First-principles data

1. cubic perovskite PbZrO$_{3}$: MS2 computed VBM–CBM gap 2.40 eV
2. Ga$_{3}$AlO$_{6}$ [R3]: HSE06@PBE computed VBM–CBM gap 4.67 eV [experiment: Al0.5Ga1.5O3 (alloy, monoclinic beta, C2/m): band gap = 5.15 eV (film, XPS energy loss onset)]
3. layered Li2MnO3 [C2/m]: DFT (PBEsol) computed VBM–CBM gap 2.03 eV [experiment: optical gap = 2.03 eV (roughly, at an unstated temperature, from the optical absorption edge)]
4. TiW$_{2}$Al [Fm$\bar{3}$m]: DFT (r2SCAN) computed VBM–CBM gap 0.00 eV
5. CoAg$_{2}$Al$_{2}$ [R$\bar{3}$m], NM calculation: DFT (PBE) computed VBM–CBM gap 0.00 eV
6. MgZnO$_{2}$ [P$\bar{4}$m2]: MS2 computed VBM–CBM gap 1.94 eV [experiment: Mg0.5Zn0.5O (alloy): band gap = 4.5 eV (film)]
7. Ge$_{4}$Si [C2/m], +0.8% biaxial strain parallel to (100): HSE06@PBE computed VBM–CBM gap 0.60 eV [experiment: unstrained Ge0.8Si0.2 (alloy, Fd-3m): band gap = 0.86 eV (single crystal)]
8. Na$_{2}$Au$_{4}$CdS$_{4}$ [Ibam]: HSE06@PBE computed VBM–CBM gap 2.23 eV
9. Ba4Ta2O9 [P63/m], +1.2% biaxial strain in the (0001) plane: HSEsol computed VBM–CBM gap 5.64 eV
10. TaMo$_{3}$S$_{8}$ [P$\bar{6}$m2], +4.5% biaxial strain parallel to (0001): vdW-DF-cx computed VBM–CBM gap 0.00 eV
11. SnPtS$_{2}$Se$_{2}$, ultrathin sheet: DFT (PBEsol) computed VBM–CBM gap 0.84 eV
12. ScN [P6$_{3}$mc], keeping the InN lattice: DFT (PBE) computed VBM–CBM gap 2.79 eV [experiment: unstrained ScN (Fm-3m): band gap = 0.9 eV]
13. Zn$_{2}$SiGeN$_{4}$ [Pc]: B3LYP computed VBM–CBM gap 4.61 eV
14. orthorhombic Mg2Cd2SSeTe2 [Pmm2, orthorhombic], +0.5% (001) biaxial strain: HSE06@PBE computed VBM–CBM gap 1.88 eV
15. HgCd$_{2}$SSe$_{2}$ [Imm2]: WC computed VBM–CBM gap 0.00 eV
16. SnZrSSe$_{3}$ [Pm]: r2SCAN+D3(BJ) computed VBM–CBM gap 0.00 eV